Within PET-OMat-S+D3(BJ) (machine-learned potential), Sb2Se2Te (R3m) (-3% uniaxial strain along [0001]) is found to have an atomic volume of 27.7 Å³ per atom. In experiments on unstrained Sb2Se2Te (R3m), the volume is 28.79 Å³/atom (diffraction).
rhombohedral AgBr3 (R-3m) was studied in PET-MAD-S 1.6 (machine-learned potential), where its atomic volume equals 31.9 Å³ per atom.
Within DFT (PBEsol), half-Heusler lithium zinc nitride (-0.5% uniaxial strain along [111]) is found to have an atomic volume of 9.5 Å³ per atom. As measured, unstrained LiZnN (F-43m) has a volume of 9.67 Å³/atom (diffraction).
Within PET-OMat-S (machine-learned potential), MgScCu2 (P63/mmc) is found to have an atomic volume of 16.8 Å³ per atom.
tetragonal Al4As2InP3 (I-4m2) was studied in MS1, where its atomic volume equals 22.6 Å³ per atom.
Within DFT-LDA, monoclinic Br2ClY (C2/m) is found to have an atomic volume of 31.3 Å³ per atom.
Within OFR2, orthorhombic CGe3Si2Sn2 (Cmm2) is found to have an atomic volume of 21.1 Å³ per atom.
tetragonal BiBrCa3Cl2 (P4/mmm) was studied in DFT (PBEsol), where its atomic volume equals 30.7 Å³ per atom.
monoclinic CGeSi2Sn2 (Cm) was studied in r2SCAN meta-GGA, where its atomic volume equals 21.1 Å³ per atom.
hexagonal AlCW2 (P63/mmc) (-1.5% biaxial strain in the (10-10) plane) was studied in r2SCAN meta-GGA, where its atomic volume equals 12.9 Å³ per atom.
Within r2SCAN meta-GGA, tetragonal B2GaN2P (I-4m2) (at 9 GPa) is found to have an atomic volume of 9.3 Å³ per atom.
tetragonal AuBaGa3 (I4mm) was studied in MS0, where its atomic volume equals 22.4 Å³ per atom.
hexagonal AlCu (P6/mmm) was studied in DFT (PBEsol), where its atomic volume equals 14.8 Å³ per atom. As measured, AlCu (C2/m) has a volume of 14.03 Å³/atom (diffraction).
Within PET-OMat-S (machine-learned potential), B6P2AsSb3 (P3m1) is found to have an atomic volume of 15.4 Å³ per atom.
tetragonal AuTaZr (P4/nmm) was studied in PET-OMAD-S (machine-learned potential), where its atomic volume equals 18.7 Å³ per atom.
Ca4Cu3AuGa2 (Cm) (+1% biaxial strain in the (001) plane) was studied in r2SCAN meta-GGA, where its atomic volume equals 21.4 Å³ per atom.
Within MS-PBEl, trigonal As2MgO6 (P-31m) is found to have an atomic volume of 10.4 Å³ per atom.
Within HSE06 hybrid DFT, monoclinic HfN4Se2Zr3 (Cm) is found to have an atomic volume of 15.1 Å³ per atom.
Within r2SCAN meta-GGA, orthorhombic C2RhY (Amm2) is found to have an atomic volume of 13.3 Å³ per atom.
tetragonal AlGa2Ir3 (P4/mmm) (-0.75% biaxial strain in the (001) plane) was studied in DFT (PBEsol), where its atomic volume equals 13.6 Å³ per atom.
GeNb3C3Sn (R3m) was studied in DFT (PBEsol), where its atomic volume equals 16.1 Å³ per atom.
Within HSE06 hybrid DFT, NiRh2Ga3 (P4/mmm) is found to have an atomic volume of 13.0 Å³ per atom.
Mg2Ni3As (R-3m) was studied in DFT-LDA, where its atomic volume equals 13.0 Å³ per atom.
monoclinic Ga2InSb3 (C2/m) was studied in r2SCAN meta-GGA, where its atomic volume equals 31.2 Å³ per atom.